First-principles data

Compound & Space group & System & Functional & Remark & Result & observed \\
\hline
TlAgSe$_{2}$ & P-31m, No. 162 & - & vdW-DF3-opt2 & - & calculated energy band gap 0.0 eV & TlAgSe2 (phase not stated): band gap = 0.72 eV \\
cubic Laves phase ZrZn$_{2}$ & - & - & PBE+D3 & - & spin moment at the Zr site 0.52 μB & - \\
MnSiO$_{3}$ & P2$_{1}$/c, No. 14 & - & SCAN & - & E$_{form}$ -2.6 eV atom⁻¹ & MnSiO3 (rhodonite (triclinic pyroxenoid), P-1): formation enthalpy = -1321 kJ/mol (298.15 K, calorimetry and phase equilibria) \\
Ruddlesden-Popper Ba$_{2}$ZrS$_{4}$ & - & - & rev-vdW-DF2 & - & volume 28 Å^3/atom & - \\
MgSiO$_{3}$ ilmenite & - & - & r2SCAN+D3 & - & bulk modulus K 218 GPa & bulk modulus = 212 GPa (ilmenite, 300 K) \\
cubic perovskite BaZrO$_{3}$ & - & - & r2SCANh & - & optical dielectric constant 4.28 & electronic permittivity = 4 \\
tetragonal Ta$_{5}$Si$_{3}$ & - & - & optB86b-vdW & - & volume 16 Å^3/atom & volume = 15.76 Å³/atom (diffraction) \\
ZnCr$_{2}$O$_{4}$ & Fd-3m, No. 227 & - & revPBE+D3 & the highest of several & longitudinal-optical (LO) phonon frequency at the Brillouin zone center 661 cm⁻¹ & - \\
GdScS$_{3}$ & Pnma, No. 62 & - & DFT (r2SCAN) & - & cohesive energy 5.67 eV atom⁻¹ & - \\
B20 MnSi & P213 & - & BLYP & - & net magnetization 0.5 μB/atom & saturation moment per atom = 0.2 μB (B20, spontaneous moment per Mn; helimagnetic in zero field) \\
Th$_{2}$S$_{3}$ & Pnma, No. 62 & - & DFT (LDA) & - & cell parameter a 10.736 Å; lattice parameter b 3.885 Å; c lattice constant 10.564 Å & a = 10.99, b = 3.96, c = 10.85 Å (diffraction, on the paper's own axes) \\
La4Ni3O10 & Cmce & - & BEEF-vdW & - & E$_{form}$ -2.4 eV atom⁻¹ & - \\
sursassite Mn$_{2}$Al$_{3}$Si$_{3}$O$_{11}$(OH)$_{3}$ & - & - & vdW-DF-cx & - & E$_{form}$ -2.4 eV atom⁻¹ & - \\
CeVO4 & I41/amd & - & BLYP & - & cell parameter a 7.487 Å; c lattice constant 6.549 Å & a = 7.399, c = 6.482 Å (zircon, powder XRD) \\
LiF & Fm-3m & - & hybrid DFT (HSE06) & - & Debye characteristic temperature 726 K & Debye temperature = 740 K (calorimetric, specific heat) \\
chalcopyrite CuGaSe$_{2}$ & - & - & r2SCANh & - & Debye characteristic temperature 289 K & Debye temperature = 275 K (chalcopyrite) \\
CsGdCdSe3 & Cmcm & - & r2SCAN+rVV10 & in its own antiferromagnetic order & net magnetization 0.0 μB/atom & - \\
K$_{3}$Cr$_{2}$P$_{3}$S$_{12}$ & P2$_{1}$/c, No. 14 & - & r2SCAN+rVV10 & - & cohesive energy 3.78 eV atom⁻¹ & - \\
geikielite (MgTiO$_{3}$) & - & based on the r2SCAN crystal structure & LC-ωPBE & - & calculated energy band gap 10.8 eV & band gap = 3.7 eV (geikielite) \\
HoPO4 & I41/amd & - & PBE0 & the highest of several in any direction & longitudinal-optical (LO) phonon frequency at the Brillouin zone center 1206 cm⁻¹ & - \\
AlB2-type TiB$_{2}$ & - & - & r2SCAN+D3 & - & cell parameter a 3.012 Å; c lattice constant 3.202 Å & a = 3.03, c = 3.22 Å (hexagonal) \\
SrAuSi$_{3}$ & I4mm, No. 107 & - & DFT-PBE & - & P-wave velocity 4.66 km/s; transverse acoustic velocity 2.53 km/s; Debye characteristic temperature 310 K & Debye temperature = 410 K (polycrystal, calorimetric, low-temperature specific heat) \\
2H-WSe$_{2}$ & - & geometry: r2SCAN-rVV10 & r2SCANh & - & calculated smallest valence-to-conduction band separation at the same k-point 2.01 eV & smallest direct gap = 1.69 eV (0 K, reflectance of the A exciton) \\
CuSCN & Pbca & - & vdW-DF2 & - & calculated smallest valence-to-conduction band separation at the same k-point 2.01 eV & CuSCN (rhombohedral beta-CuSCN, R3m): smallest direct gap = 3.84 eV (film, UV-vis absorption) \\
zinc-blende BeS & F-43m & - & DFT (r2SCAN) & - & volume 14 Å^3/atom & - \\
beta-FeSO$_{4}$ & - & - & LAK & - & E$_{form}$ -1.6 eV atom⁻¹ & FeSO4 (phase not stated): formation enthalpy = -220.5 kcal/mol (298 K) \\
AlB2-type MnB$_{2}$ & P6/mmm, No. 191 & - & AM05 & - & spin moment at the Mn site 2.02 μB & ordered moment = 2.6 μB (for Mn, 77 K) \\
antifluorite Li$_{2}$Te & - & - & HSE06, corrected for spin-orbit coupling & - & calculated smallest valence-to-conduction band separation at the same k-point 3.75 eV & - \\
rock-salt NaCl & - & - & DFT (r2SCAN) & - & calculated energy band gap 5.9 eV & band gap = 8.8 eV (cubic) \\
w-AlN & - & based on the r2SCAN crystal structure & G₀W₀@PBE & - & calculated smallest valence-to-conduction band separation at the same k-point 6.02 eV & band gap = 6.23 eV (wurtzite, direct) \\
rutile CrO2 & P42/mnm & - & DFT-PBE & - & volume 10 Å^3/atom & volume = 9.50 Å³/atom (diffraction) \\
monoclinic Li$_{2}$CO$_{3}$ & - & - & vdW-DF3-opt2 & - & E$_{form}$ -2.0 eV atom⁻¹ & formation enthalpy = -2.1003 eV/atom (298 K) \\